DFT results

Q: What does MACE-MPA-0 (machine-learned potential) give for CdMnSe2 in R-3m (+2.4% biaxial strain in the (0001) plane, other dimensions held)?
A: The E$_{strained}$ − E$_{unstrained}$ is 11.10 meV per atom and the mean biaxial stress (tension positive) is 3.198 GPa.

Q: What does DFT-LDA give for Sc$_{4}$InN$_{5}$ in R-3m (-1% (0001) biaxial strain)?
A: The a-axis lattice constant is 3.141 angstrom, the c-axis length is 38.72 angstrom, the crystallographic density D$_{x}$ is 5.491 g/cc, the average nearest-neighbour interatomic distance is 2.215 angstrom, the shortest N–neighbor distance in the first coordination shell is 2.195 angstrom and the distance from nitrogen to the furthest atom in its first coordination sphere is 2.273 angstrom.

Q: What does rev-vdW-DF2 give for ZB InP (+1% (001) biaxial strain)?
A: The E$_{strained}$ − E$_{unstrained}$ is 1.294 meV per atom and the mean biaxial stress (tension positive) is 0.802 GPa.

Q: What does DFT-LDA give for WMoS4 in P-6m2?
A: The lowest ω$_{opt}$(Γ) (< 0 if imaginary) is 32.59 cm⁻¹.

Q: What does PBEsol0 give for InGa$_{5}$As$_{6}$ in P3m1?
A: The computed bandgap is 1.47 eV.

Task: estimate the MEAM (force field) result for L12 TiPt3 in Pm-3m (+0.5% biaxial strain in the (110) plane).
Answer: volume per atom 15.4 A^3/atom
When unstrained TiPt3 (Pm-3m) is measured, the volume is 14.80 Å³/atom (diffraction).

Task: estimate the EAM (force field) result for Fe2PtNi in Pmmm (+4.5% biaxial strain in the (010) plane).
Answer: volume per atom 11.6 A^3/atom

Q: What does PBE+D3(BJ) give for TaPtSe4 in C2/m?
A: The a-axis lattice constant is 13.08 angstrom, the b-axis length is 3.617 angstrom, the c-axis length is 6.246 angstrom, the crystallographic density D$_{x}$ is 8.832 g/cc, the average nearest-neighbour interatomic distance is 2.557 angstrom and the β (conventional cell) is 118.3 degrees.